r²SCAN+rVV10 gives lead mercury iodide (PbHgI4) (Cm) an average volume per atom of 41.5 Å3/atom.
r2SCAN predicts that LiTi2N3 (C2/m) has an average volume per atom of 9.3 Å3/atom.
r2SCAN gives Al1 La1 O6 Te1 (P312) an average volume per atom of 13.0 Å3/atom.
r2SCAN gives Al1 Ge3 Si6 (Imm2) an average volume per atom of 21.3 Å3/atom.
r²SCAN+rVV10 gives the Ta-Au-Cd compound Ta3Au7Cd6 (P4/mmm) an average volume per atom of 18.3 Å3/atom.
r2SCAN predicts that rubidium zinc aluminum phosphide (RbZnAlP2) (I-4m2) has an average volume per atom of 22.9 Å3/atom.
r2SCAN predicts that lead rhodium fluoride (Pb2RhF7) (P21/c) has an average volume per atom of 14.6 Å3/atom. Experimentally, it has a volume of 14.57 Å³/atom (diffraction).
r2SCAN gives lutetium magnesium aluminum carbide (LuMgAlC2) (P3m1) an average volume per atom of 13.0 Å3/atom.
r²SCAN+rVV10 gives B1 Na1 O7 P2 (Aem2) an average volume per atom of 13.9 Å3/atom.
r²SCAN+D4 gives Hg2SO4 (mercury(I) sulfate) (Pmma) an average volume per atom of 16.6 Å3/atom. In the lab, Hg2SO4 (P2/c) shows a volume of 16.59 Å³/atom (295 K, diffraction).
r2SCAN gives calcium arsenide (Ca2As) (I4/mmm) an average volume per atom of 27.3 Å3/atom.
r²SCAN+rVV10 gives PbBrCl (lead chlorobromide) (Pnma) an average volume per atom of 29.1 Å3/atom.
r2SCAN predicts that B2 NbRu (Pm-3m) has an average volume per atom of 15.8 Å3/atom. Experimentally, it has a volume of 16.14 Å³/atom (diffraction).
r²SCAN+rVV10 predicts that rubidium chromium iodide (RbCrI3) (C2/c) has an average volume per atom of 37.8 Å3/atom. As measured, RbCrI3 (C2) has a volume of 37.65 Å³/atom (diffraction).
r²SCAN+rVV10 gives Ba5Ga2Se8 (Cmce) an average volume per atom of 29.9 Å3/atom.
PBEsol predicts that RbLi6Te (P4/mmm) has an average volume per atom of 29.1 Å3/atom.
HSE06+D3 predicts that Al1 Ge1 Se1 (P2/m) has an average volume per atom of 23.8 Å3/atom.
r2SCAN gives niobium vanadium boride (NbVB4) (P6/mmm) an average volume per atom of 8.5 Å3/atom.
PBEsol gives the Li-Ni-Al compound Li2NiAl (F-43m) an average volume per atom of 12.6 Å3/atom.
r²SCAN+rVV10 predicts that copper zinc tin phosphide (CuZnSn3P5) (C2) has an average volume per atom of 22.4 Å3/atom.
r²SCAN+rVV10 gives sodium silver arsenide (NaAg5As) (P4/nmm) an average volume per atom of 18.8 Å3/atom.
r2SCAN gives copper sulfide (Cu3S2) (Pn-3m) an average volume per atom of 15.6 Å3/atom.
r2SCAN gives K2 P1 Sb1 Zn2 (Pmm2) an average volume per atom of 27.9 Å3/atom.
PBEsol gives Ti4MoTe4 (I4/m) an average volume per atom of 20.5 Å3/atom.